First-principles data

HSE06@PBE run on α-cristobalite silicon(IV) oxide (P41212) finished: calculated energy band gap = 7.41 eV; vs observed: SiO2 (amorphous, fused silica): band gap 9.0 eV (298 K)
PBE0 run on FeSi-type RuSi (P213), +0.75% biaxial strain in the (001) plane (remark: doubtful: the step to a band edge, which was taken from another method's bands, may not hold here) finished: calculated energy band gap = 1.34 eV; vs observed: unstrained RuSi (P213): band gap 0.26 eV (electrical transport)
PBE+rVV10L run on Zr2SiAs (Pmn21) finished: calculated energy band gap = 0.00 eV
PBE run on CsRbHfI6 (F-43m) finished: calculated energy band gap = 2.17 eV